DFT results

Task: estimate the r²SCAN result for a neutral C vacancy in SnCSi6 (P-42m) (32-atom cell, from the pure elements) (remark: doubtful: it includes the strain energy of another functional's geometry).
Answer: formation enthalpy 0.87 eV

Q: What does GGA-PBE give for the (010) surface plane of GeSc2SeTe3 (Imm2) (5.9-Å-thick slab)?
A: The E_vac − E_CBM is 4.20 eV.

Q: What does PBE+rVV10L give for the (001) surface plane of tetragonal germanium dioxide (4.3-Å-thick slab)?
A: The ionization potential is 6.86 eV.

Task: estimate the HSE06@PBE result for the (001) surface plane of α-cristobalite silica (10.3-Å-thick slab).
Answer: calculated lowest direct bandgap 5.755 eV
When bulk SiO2 (P42/mnm) is measured, the optical gap is 8.75 eV (single crystal, 290 K, optical absorption threshold).